DFT results

When the (1 0 0) surface plane of ferrotapiolite (FeTa2O6) (4.8 Å slab) is calculated with r2SCAN (remark: doubtful: it includes the strain energy of another functional's geometry), the E_surf is 1.19 J/m². We ran PET-MAD-S 1.6 (machine-learned potential) on the (10-10) surface of Hf2TiN3 (P-3m1) (5.5 Å film) and found that its E_surf is 2.77 J/m². When Si3C2Ge (I-4m2) is calculated with LDA, the electronic DOS in a window of about ±0.2 eV centered on the Fermi energy is 0.189 states/eV per atom. We ran PBE on a neutral B interstitial in Ba2Pd7Hg3O14 (C2/m) (26-atom cell, from the pure elements) and found that its formation enthalpy is -1.55 eV. When a neutral Co interstitial in Co (Fm-3m) (27-atom cell, from the pure elements) is calculated with SevenNet-0 (machine-learned potential), the formation enthalpy is 4.49 eV. When a neutral Cu interstitial in scheelite-type KO4I (24-atom supercell) is calculated with revPBE+D3(BJ), the computed largest energy gap near the Fermi level is 0.789 eV and the computed gap between the highest occupied and lowest unoccupied levels is 0.430 eV. We ran PBE+D3(BJ) on Hf3SSe5 (P3m1) and found that its length of lattice vector a is 3.703 Å and its c lattice constant is 18.07 Å. When the (1 0 0) HfSiSe surface (P4/nmm) (5.3 Å slab) is calculated with PBE, the nearest-neighbor distance averaged over all atoms is 2.629 Å, the film thickness measured between the outermost atomic centers is 3.639 Å and the shortest interatomic contact is 2.488 Å. We ran LDA on a neutral Al-on-Sb antisite (site 2 of 2) in Al5P3Sb2 (R3m) (40-atom cell, from the pure elements) (remark: doubtful: it includes the strain energy of another functional's geometry) and found that its formation enthalpy is 1.78 eV. When a neutral Sn vacancy (next to 1 Si and 3 Sn) in Sn2GeSi (R3m) (28-atom cell) is calculated with PBEsol, the electronic DOS in a window of about ±0.4 eV centered on the Fermi energy is 0.265 states/eV per atom. We ran PBEsol on Ga2Al3NP4 (Cm) (remark: doubtful) and found that its electron band mass is 0.46 m₀. When the (0 1 0) TaVO5 surface (P2_1/m) (9.3 Å slab) is calculated with HSE06, the ionization potential (IP) is 7.39 eV. We ran PBE on the (10-10) WC surface (P6_3mc) (10.8 Å slab) and found that its nearest-neighbor distance averaged over all atoms is 2.003 Å, its film thickness measured between the outermost atomic centers is 9.270 Å and its shortest interatomic contact is 1.977 Å. In the lab, WMoS2Se2 (alloy, P63/mmc) shows an optical gap of 1.74 eV (nanostructure, UV-Vis absorbance). When an ultrathin sheet of WMoS2Se2 (Cm) (thickness 1 layer) is calculated with HSE06@PBE, the computed energy band gap is 2.26 eV. We ran PBEsol on the (1 1 0) V2WTi surface (Fm-3m) (6.5 Å slab) and found that its nearest-neighbor distance averaged over all atoms is 2.569 Å, its film thickness measured between the outermost atomic centers is 4.466 Å and its shortest interatomic contact is 2.533 Å. When a neutral Ta monovacancy in WTaS4 (P-6m2) (pure-element reservoirs, 24-atom supercell) is calculated with MACE-MPA-0 (machine-learned potential) (remark: doubtful: it includes the strain energy of another functional's geometry), the formation enthalpy is 5.45 eV.